Simulation summary

Crystal	Space group	Method	Formation energy [eV/atom]	measured
Ba4P2S	Fd-3m	r2SCAN+rVV10	-1.48	-
MnLaO3	#167	r2SCAN+U	-3.01	MnLaO3 (Pnma): formation enthalpy = -1425 kJ/mol, or -2.954 eV/atom (298.15 K, experimental standard enthalpy)
PuAg3Li2O6	#12	r2SCAN+U	-1.55	-
Y4SiSe3	I4/mmm	DFT (r2SCAN)	-1.83	-
RhLiNa2H6	#164	DFT (r2SCAN)	-0.44	-
Ir4Ru	#87	DFT (r2SCAN)	-0.03	-
LiLa3SnS7	P63	DFT (r2SCAN)	-1.93	-
Sn3AlHf2	#38	DFT (r2SCAN)	-0.28	-
NH4HPO3F	#2	r2SCAN+rVV10	-1.44	-
AgTe5	#8	r2SCAN+rVV10	0.09	-
Mg2Ca2As3	#12	DFT (r2SCAN)	-1.14	-
Zn5YSr4	#123	DFT (r2SCAN)	-0.20	-
Fe2Y2CP2	#12	DFT (r2SCAN)	-0.89	-
CsMgCl3·6H2O	#15	DFT (r2SCAN)	-1.34	-
Zn5Cr	#65	DFT (r2SCAN)	0.00	-
ReLaRb2N4	#82	DFT (r2SCAN)	-0.75	-
CsSeS2	C2/c	r2SCAN+rVV10	-0.57	-
Ti3Al5	Pmmm	DFT (r2SCAN)	-0.45	-
Sc3RuGa3	C2/m	DFT (r2SCAN)	-0.63	-
WOs3	P63/mmc	DFT (r2SCAN)	-0.05	-
C14H14Br2NbO4	C2/c	r2SCAN+rVV10	-0.33	-
Al6AuBa	#123	DFT (r2SCAN)	-0.35	-
GaTeI	#31	r2SCAN+rVV10	-0.49	-
Ir5CoV4	#123	DFT (r2SCAN)	-0.43	-
Fe4SrBaO8	#44	r2SCAN+U	-2.17	-
Ga3Mg2Y	#164	DFT (r2SCAN)	-0.34	-
Th3CeS8	#139	DFT (r2SCAN)	-2.24	-
Ni4Hf	#123	DFT (r2SCAN)	-0.36	-
Ti6C5F	#12	DFT (r2SCAN)	-1.27	-
Rh2Ru3Ni	#2	DFT (r2SCAN)	0.06	-
Cm2BrCl5	#6	r2SCAN+rVV10	-2.53	-
Au4ZrSc3	#166	DFT (r2SCAN)	-0.75	-